Benchmark for α-BiB3O6 (C2)

Highest zone-center phonon (calculated without LO-TO splitting). Calculations give 1440 cm⁻¹ with PBE, 1376 cm⁻¹ with MACE-MPA-0 (machine-learned potential), 1476 cm⁻¹ with r²SCAN, 1493 cm⁻¹ with r²SCANh, 1450 cm⁻¹ with PET-OMAD-S (machine-learned potential), 1457 cm⁻¹ with PBEsol and 1500 cm⁻¹ with HSE06. Experiment gives 1484 cm⁻¹ (single crystal, 300 K, polarized infrared reflectivity).

Electronic dielectric constant. Calculations give 3.73 with LDA, 3.495 with PBEsol, 3.09 with r²SCAN0, 3.25 with r²SCAN with independent particles and HSE06's gap, on the r²SCAN structure, 3.45 with r²SCAN, on the r²SCAN+rVV10 structure, 3.18 with HSEsol, 3.24 with HSE06+D3, 3.6 with revPBE+D3, 3.08 with HSE06, 3.08 with PBE0, 3.32 with r²SCAN shifted to the HSE06 gap with spin–orbit coupling, 3.4 with r²SCAN+D3, 3.45 with r²SCAN with independent particles and r²SCAN's gap, on the r²SCAN structure and 3.31 with r²SCAN. Experiment gives 2.9 (monoclinic, single crystal, along b, 300 K, polarized IR reflectivity) and 3.3 (monoclinic, single crystal, along c, 300 K, polarized IR reflectivity).

Static dielectric constant. Calculations give 8.99 with r²SCAN+D3, 7.9 with HSE06, 7.89 with PBE0, 8.57 with HSE06+D3, 8.19 with r²SCAN0, 8.57 with r²SCAN, 8.4 with r²SCANh, 8.456 with PBEsol, 8.97 with PBE+D3, 9.61 with revPBE+D3, 9.45 with LDA, 9.25 with r²SCAN+rVV10, 8.02 with HSEsol and 8.97 with r²SCAN+D4. In the lab it is 13.8 (α, single crystal, 298 K, component eps33, constant stress).